Compound & Symmetry & Case & Method & Remark & Result & measured \\
\hline
hexagonal RePdAs & #189 & - & PBEsol & - & cell volume per atom 14.7 Å³/atom & - \\
trigonal Mo2SeTe3 & #156 & +2% [0001] uniaxial strain & HSE06@PBE & - & calculated VBM–CBM gap 1.10 eV & - \\
PbSi7C8 & P3m1 & at 10 GPa & r2SCAN & - & cell volume per atom 10.7 Å³/atom & - \\
hexagonal HfZrN2 & #187 & - & LDA & - & cell volume per atom 11.4 Å³/atom & - \\
tetragonal SrPbTi2O6 & #99 & - & r2SCAN & doubtful & average electron effective mass 0.71 mₑ & - \\
alpha-PbO & P4/nmm & - & rev-vdW-DF2 & - & cell volume per atom 20.5 Å³/atom & volume = 19.68 Å³/atom (77 K, diffraction) \\
Mg2SnSiO6 & R3 & - & PBEsol & - & cell volume per atom 10.0 Å³/atom & - \\
cubic Mg3CdO4 & #221 & ε_biax = -1.5% in the (111) plane & MACE-MPA-0+D3(BJ) (machine-learned potential) & - & cell volume per atom 10.4 Å³/atom & - \\
rhombohedral H2TiTeO6 & #148 & - & MACE-MPA-0 (machine-learned potential) & - & ΔE_f -1.48 eV atom⁻¹ & - \\
monoclinic Na2MgGeO4 & #12 & - & PBE0@PBE & - & calculated VBM–CBM gap 5.28 eV & - \\
orthorhombic Ta3Nb2N5 & #38 & ε_biax = -1% in the (001) plane & r2SCAN & - & longest Nb bond length in the first coordination shell 2.248 Å; lattice strain perpendicular to the (001) planes 0.552 % & - \\
monoclinic Zr2NiP & #11 & - & r2SCAN & - & electronic density of states near the Fermi level (within about 0.2 eV) 0.640 states/eV per atom & - \\
1T-SnSe2 & P-3m1 & -2.25% uniaxial strain along [1-100] & PBE+D3(BJ) & - & average transverse strain 0.727 % & - \\
trigonal CaCd2As2 & #164 & ε_biax = -1.5% in the (0001) plane, all other strains zero & SevenNet-0 (machine-learned potential) & - & lowest optical phonon frequency at Γ (imaginary shown as negative) 59.84 cm⁻¹ & - \\
monoclinic PtPd2NiSi4 & #6 & +1.5% [010] uniaxial strain & PBE & - & longest Si bond length in the first coordination shell 2.917 Å; average transverse strain -0.590 % & - \\
rhombohedral NaPO3 (sodium metaphosphate) & #167 & - & LDA & - & cell length a 4.790 Å; lattice parameter c 11.63 Å & - \\
SnGeHf2O6 & - & ultrathin sheet, +1.5% in-plane biaxial strain & PBEsol & - & reciprocal of the direction-averaged inverse hole effective mass 1.233 mₑ; mean in-plane 2D stress (positive = tensile) 2.099 N/m & - \\
cubic CaTiO3 & Pm-3m & - & rigid-ion Morse (force field) & - & ΔE relative to P4mm 0.00 meV/atom & - \\
trigonal FePtNi & #156 & ε_biax = +1% in the (0001) plane & PBEsol & - & cell length a 2.667 Å; lattice parameter c 6.205 Å; theoretical density 13.45 g/cm^3; average nearest-neighbor distance ⟨d_NN⟩ 2.507 Å; shortest center-to-vertex distance in the Ni coordination polyhedron 2.442 Å; longest Ni bond length in the first coordination shell 2.667 Å & - \\
monoclinic HfZrO4 (HZO) & #14 & - & PBE & doubtful: it includes the strain energy of another functional's geometry & ΔE relative to P21 32.76 meV/atom & - \\
tetragonal InTe (indium monotelluride) & #140 & - & PBEsol & - & cell length a 8.309 Å; lattice parameter c 7.045 Å; theoretical density 6.622 g/cm^3; average nearest-neighbor distance ⟨d_NN⟩ 2.998 Å & a = 8.444, c = 7.136 Å (B37), density = 6.29 g/cm³ (298 K) \\
fluorite-type cobalt disilicide & - & ε_biax = -2.25% in the (111) plane, all other strains zero & PBEsol & without LO-TO splitting & maximum zone-center phonon frequency (no LO-TO splitting) 380 cm⁻¹ & - \\
rhombohedral Nb6Zn7 & #166 & ε_biax = -3% in the (0001) plane & LDA & doubtful & energy relative to the unstrained structure 30.86 meV/atom & - \\
trigonal In2AsSb & #156 & ε_biax = +3% in the (0001) plane & PBE & - & energy relative to the unstrained structure 15.53 meV/atom; average in-plane normal stress (+ tensile, − compressive) 2.385 GPa & - \\